| compound | space group | case | expt. | theory | remark | result |
|---|---|---|---|---|---|---|
| InAl₃P₂Sb₂ | P3m1 | neutral In-on-P antisite (next to 3 Al and 1 In), 32-atom supercell | - | SCAN | - | theoretical maximum gap around the Fermi energy 0.235 eV; theoretical energy of the lowest unoccupied state relative to the highest occupied state 0.000 eV |
| Au₃Ag₇In₂ | P3m1 | neutral In-site vacancy (next to 6 Ag and 6 In), 48-atom supercell | - | SG4 | - | mean density of states in a window of roughly ±0.4 eV centred on E_F 0.304 states/eV per atom |
| Ti₂SiMoC₄ | P3m1 | N-for-C substitution (next to 1 Si and 3 Ti), 1 in every 16 substituted | - | r2SCAN | - | unit cell dimension a 3.235 Å; length of lattice vector c 10.81 Å; average distance from the dopant site to its 4 nearest neighbors 1.977 Å; volume change per atom -0.632 % |
| MgZn₂Al₂ | I4/mmm | Ni-for-Zn substitution, 1 in every 10 substituted | - | r2SCAN | - | unit cell dimension a 3.855 Å; length of lattice vector c 11.64 Å; average distance from the dopant site to its 5 nearest neighbors 2.395 Å; volume change per atom -1.235 % |
| SrCu₄As₂ | P4₂/mnm | Ag-for-Cu substitution, 1 in every 16 substituted | - | PBEsol | - | mean density of states in a window of roughly ±0.4 eV centred on E_F 0.252 states/eV per atom |
| Ru₃PtAl₄ | R-3m | (11-20) slab, 10.5 Å slab | - | r2SCAN | - | mean density of states in a window of roughly ±0.2 eV centred on E_F 0.429 states/eV per atom |
| Pt2Co3Ru3Al8 | I4/mmm | - | - | MVS | - | mean density of states in a window of roughly ±0.4 eV centred on E_F 0.299 states/eV per atom |
| L21 MnCo₂Ge | - | Ti-for-Ge substitution, 1 in every 8 substituted | - | PBEsol+DMFT | - | largest paramagnetic-state d-shell local moment at long times 3.467 μ_B; maximum equal-time d-shell moment 3.631 μ_B |
| PdNi₃ | R-3m | - | - | vdW-DF2 | - | mean density of states in a window of roughly ±0.2 eV centred on E_F 1.556 states/eV per atom; average Fermi velocity 2.560 10⁵ m/s; electron spin polarization in an energy window around E_F -74.27 %; maximum spin magnetic moment on a single atom 0.652 μ_B |
| MgY3Ir3Zn2 | Amm2 | (010) surface, 12.2 Å film | - | r2SCAN | - | surface energy 1.48 J/m^2 |
| TaAu₅ | C2/m | - | - | PET-OMAD-S (machine-learned potential) | - | volume 17.1 A^3/atom |
| CuAlSe₂ | R3m | - | CuAlSe2 (I-42d): volume = 21.54 Å³/atom (diffraction) | PBEsol | - | volume 21.5 A^3/atom |
| Zr₄GaSb | P4/mcc | Hg-for-Ga substitution, 1 in every 4 substituted | - | r2SCAN | - | unit cell dimension a 6.784 Å; length of lattice vector c 5.687 Å; average distance from the dopant site to its 10 nearest neighbors 2.921 Å; volume change per atom 1.190 % |
| Mo₄S₄SeTe₃ | Cm | neutral Te-on-Mo antisite (next to 4 S and 2 Te), 24-atom supercell, elemental reference states | - | MACE-MPA-0+D3(BJ) (machine-learned potential) | - | formation enthalpy 3.96 eV |
| MgTl₂Cl₄ | C2/m | - | - | vdW-DF-C09 | - | electron effective mass 0.99 m₀ |
| Ta₂WCN₂ | P3m1 | neutral N-site vacancy (next to 6 Ta), 24-atom supercell | - | r2SCAN | - | mean outward displacement of first-shell atoms from the defect site 0.015 Å; largest host-atom relaxation distance 0.019 Å |
| Zr2Al3 | Fdd2 | In substituting for Al (10-fold site), 1 in 18 | - | PBEsol | - | mean density of states in a window of roughly ±0.4 eV centred on E_F 0.585 states/eV per atom |
| Bi₃AsS₃ | P2₁/m | neutral Bi-on-S antisite (site 2 of 3), 28-atom supercell, elemental reference states | - | r2SCAN | - | formation enthalpy 1.87 eV |
| Ba₂Cu₂CoO₂S₂ | I4/mmm | - | ordered moment = 4.45 μB (for Co, powder neutron diffraction) | HSE12 | - | maximum spin magnetic moment on a single atom 2.668 μ_B |
| SrAgF₄ | I4/mcm | - | a = 5.73 Å (powder, Guinier X-ray diffraction) | r2SCAN | - | density 4.870 g/cm^3; ⟨d_NN⟩ 2.165 Å; unit cell dimension a 5.774 Å; length of lattice vector c 11.11 Å; average distance from Sr to its 8 nearest neighbors 2.493 Å |
| Ru2Ni3Pt5Pd2 | Imm2 | - | - | HSE12 | doubtful: the cells may be in different spin or electronic states, so their differences needn't come from the stated change | volume 14.3 A^3/atom |
| CdHg₂SSe₂ | Cm | As-for-S substitution, 1 in every 6 substituted | - | PBEsol | doubtful | total spin magnetic moment of the cell 0.420 μ_B; maximum spin magnetic moment on a single atom 0.075 μ_B |
| TaW₃S₃Se₅ | Pm | neutral S-site vacancy (site 1 of 3), 24-atom supercell | - | r2SCAN-L | - | mean density of states in a window of roughly ±0.4 eV centred on E_F 0.196 states/eV per atom |
| ZnAl2SeTe3 | P1 | neutral Zn vacancy, 35-atom cell | - | r2SCAN+D3(BJ) | doubtful: the run may have ended in a false, metastable or unconverged electronic or spin state | total spin magnetic moment of the cell 1.971 μ_B |
| Cd₃Zn₂Te₅ | I-4m2 | - | - | PET-MAD-S 1.6 (machine-learned potential) | without LO-TO splitting | top zone-centre optical mode 187 cm⁻¹ |
| Mo₂Zn | P-3m1 | (10-10) slab, 15.3 Å slab | - | r2SCAN+D3(BJ) | - | mean density of states in a window of roughly ±0.2 eV centred on E_F 0.675 states/eV per atom |
| IrO₃ | R-3c | (11-20) slab, 12.0 Å slab | - | MS-PBEl | doubtful: it includes the strain energy of another functional's geometry | surface energy 0.73 J/m^2 |
| K2NbCl6 | P-3m1 | - | - | OFR2 | - | mean density of states in a window of roughly ±0.2 eV centred on E_F 1.105 states/eV per atom |
| SnPo | F-43m | - | - | r2SCAN | - | unit cell dimension a 7.286 Å; density 5.627 g/cm^3; ⟨d_NN⟩ 3.155 Å; shortest interatomic distance d_min 3.155 Å |
| ZrTiPd₂ | - | (110)-oriented film, roughly 13 angstroms thick, using the ordered phase's crystallographic axes, outermost palladium atoms replaced by zinc | - | r2SCAN | doubtful | work function 3.92 eV |
| Fe₇Co₂ | P-3m1 | (0001) slab, 21.8 Å slab | - | HSE06 | - | theoretical electronic band gap 0.00 eV |
| La₄NiPt₅Mn₂Si₈ | Fmm2 | - | - | HSE06 | - | ΔH_f -1.07 eV atom⁻¹ |